{"compound": "AlGaN₂", "space_group": "P3m1", "system": "-2% biaxial strain in the (0001) plane", "method": "PET-OMat-S (machine-learned potential)", "strain energy [meV per atom]": 12.39, "average of the two in-plane principal stresses (tension taken as positive) [GPa]": -9.239}
{"compound": "Al₂GaN₃", "space_group": "Immm", "system": "+1.6% uniaxial strain along [100], other dimensions held", "lab value": "Al2GaN3 (alloy, P63mc): band gap = 4.87 eV (film, optical transmittance and reflectance)", "method": "DFT-PBEsol", "calculated band gap Eg [eV]": 2.61}
{"compound": "vanadium(II) chloride", "space_group": "C2/m", "method": "PBE+D3(BJ)", "largest local magnetic moment (spin contribution) [μ_B]": 2.474}
{"compound": "B2 TiOs", "space_group": "Pm-3m", "lab value": "band gap = 0 eV (B2, a metal, no gap)", "method": "DFT-PBE", "calculated band gap Eg [eV]": 0.00}
{"compound": "CdPbCs₂Br₆", "space_group": "P4/mmm", "method": "DFT-PBEsol", "volume [Å³/atom]": 36.9}
{"compound": "ZnCd₂Pt", "space_group": "P4/mmm", "system": "+2% uniaxial strain along [001]", "method": "SevenNet-l3i5 (machine-learned potential)", "strain energy [meV per atom]": 1.453, "stress along the uniaxial loading direction (positive for tension) [GPa]": 1.191}
{"compound": "SnK₄Te₄", "space_group": "P4̄3m", "method": "HSE06@PBE", "calculated lowest direct bandgap [eV]": 1.569}
{"compound": "manganese disulfide", "space_group": "Pa3̄", "system": "-2.25% uniaxial strain along [111], other dimensions held", "lab value": "unstrained MnS2 (pyrite, Pa-3): ordered moment = 5 μB (for Mn)", "method": "DFT-HSE06", "largest local magnetic moment (spin contribution) [μ_B]": 1.122}
{"compound": "Al₂Ga₃Mn₅", "space_group": "C2/m", "method": "DFT-PBEsol", "remark": "doubtful: it includes the strain energy of another functional's geometry", "formation energy [eV atom⁻¹]": -0.18}
{"compound": "ZnCd₃S₃Se", "space_group": "Pm", "system": "+2.25% uniaxial strain along [010]", "method": "DFT-r2SCAN", "volume [Å³/atom]": 24.9}
{"compound": "AlGaInSb₃", "space_group": "P1", "system": "P1 order with 62% unlike pairs", "method": "DFT-PBEsol", "formation energy [eV atom⁻¹]": -0.09}
{"compound": "Cd₃Ni₄Ge₃", "space_group": "P2/m", "method": "PET-OMat-S (machine-learned potential)", "polycrystalline shear modulus in the Voigt-Reuss-Hill approximation [GPa]": 40.37, "Young's modulus (Voigt–Reuss–Hill average) [GPa]": 106.7}
{"compound": "Co₁₂TaTi₃", "space_group": "R3̄m", "system": "+2.4% biaxial strain in the (0001) plane", "method": "MACE-MPA-0 (machine-learned potential)", "strain energy [meV per atom]": 16.80, "average of the two in-plane principal stresses (tension taken as positive) [GPa]": 9.058}
{"compound": "TaMo5N6", "space_group": "C2/m", "method": "DFT-PBEsol", "formation energy [eV atom⁻¹]": -0.73}
{"compound": "MgHfN2", "space_group": "I-42d", "method": "DFT-PBE", "static dielectric constant ε0": 10.0}
{"compound": "Co₃LiNa₂O₆", "space_group": "C2/m", "system": "-3% biaxial strain in the (001) plane", "method": "PET-OMat-S (machine-learned potential)", "strain energy [meV per atom]": 13.12, "average of the two in-plane principal stresses (tension taken as positive) [GPa]": -7.944}
{"compound": "ZnMgO₂", "space_group": "P3m1", "method": "DFT-r2SCAN", "volume [Å³/atom]": 11.8}
{"compound": "Al₂PAs", "space_group": "R3m", "method": "DFT-r2SCAN", "formation energy [eV atom⁻¹]": -0.69}
{"compound": "cubic barium titanate", "lab value": "density = 6.02 g/cm³ (cubic), a = 4.01 Å (cubic perovskite, just above 120 C)", "method": "DFT-PBEsol", "ρ [g/cm³]": 6.122, "mean nearest-neighbour (NN) spacing [Å]": 2.157, "a-axis length [Å]": 3.984, "average nearest-neighbor distance at the 12-coordinate Ba site [Å]": 2.817}
{"compound": "FeBa₃N₃", "space_group": "P6₃/m", "system": "-4.5% biaxial strain in the (0001) plane, other dimensions held", "method": "DFT-PBEsol", "magnetic moment per atom [Bohr magnetons per atom]": 0.00}
{"compound": "NbLaSr₂O₆", "space_group": "P4/mmm", "method": "DFT (LDA)", "ρ [g/cm³]": 5.419, "mean nearest-neighbour (NN) spacing [Å]": 2.223, "a-axis length [Å]": 4.253, "c-axis lattice parameter [Å]": 8.522, "average nearest-neighbor distance at the 6-coordinate La site [Å]": 2.210}
{"compound": "WLi₈O₆", "space_group": "R3̄", "system": "-1.5% biaxial strain in the (0001) plane", "method": "DFT-PBEsol", "remark": "doubtful", "density of electronic states g(E) within roughly 0.4 eV on either side of the Fermi level [states/eV per atom]": 0.436}
{"compound": "Ti₃Zr₄HfSi₈", "space_group": "Pm", "system": "+1.5% biaxial strain in the (001) plane", "method": "PET-MAD-S 1.6 (machine-learned potential)", "strain energy [meV per atom]": 6.542, "average of the two in-plane principal stresses (tension taken as positive) [GPa]": 4.121}
{"compound": "Ti₃NbSi₂Ge₂", "space_group": "Pmm2", "method": "DFT-r2SCAN", "volume [Å³/atom]": 15.7}
{"compound": "Mg₄SrSi₃", "space_group": "P4/mmm", "method": "PET-OMAD-S (machine-learned potential)", "stiffness matrix element C44 [GPa]": 41.50, "ν_VRH": 0.205, "longitudinal wave speed cL in a polycrystal [km/s]": 6.342, "polycrystalline transverse sound velocity [km/s]": 3.864, "θD from elastic constants [K]": 455.9}
{"compound": "Sn₃Cu₅Ni₄", "space_group": "P3m1", "method": "DFT-PBE", "formation energy [eV atom⁻¹]": -0.03}
{"compound": "SnSeN₂S", "space_group": "I4̄m2", "system": "-1% uniaxial strain along [110]", "method": "DFT-PBEsol", "volume [Å³/atom]": 15.4}
{"compound": "CoCuAl2", "space_group": "P4/mmm", "method": "AM05", "density of electronic states g(E) within roughly 0.2 eV on either side of the Fermi level [states/eV per atom]": 0.485, "average Fermi velocity [10⁵ m/s]": 4.397}
{"compound": "ZnMg₃O₄", "space_group": "P4/mmm", "method": "HSE06@PBE", "calculated band gap Eg [eV]": 4.79}
{"compound": "MoWSi₄", "space_group": "P2", "system": "+1.6% biaxial strain in the (010) plane", "method": "SevenNet-0 (machine-learned potential)", "strain energy [meV per atom]": 4.778, "average of the two in-plane principal stresses (tension taken as positive) [GPa]": 3.461}
{"compound": "In₄PAs₃", "space_group": "I4̄2m", "method": "DFT-r2SCAN", "formation energy [eV atom⁻¹]": -0.39}
{"compound": "Ta2O5", "space_group": "Cmmm", "method": "DFT-PBE", "hole conductivity effective mass (directional harmonic mean) [mₑ]": 2.232}